Compound  Symmetry  measured  Method  Atomic volume [Å³ per atom]
CdAl10O16  R3m  -  DFT-r2SCAN  10
Mg2Pb  P-62m  Mg2Pb (Fm-3m): volume 26.38 Å³/atom (293 K, diffraction)  DFT-r2SCAN  25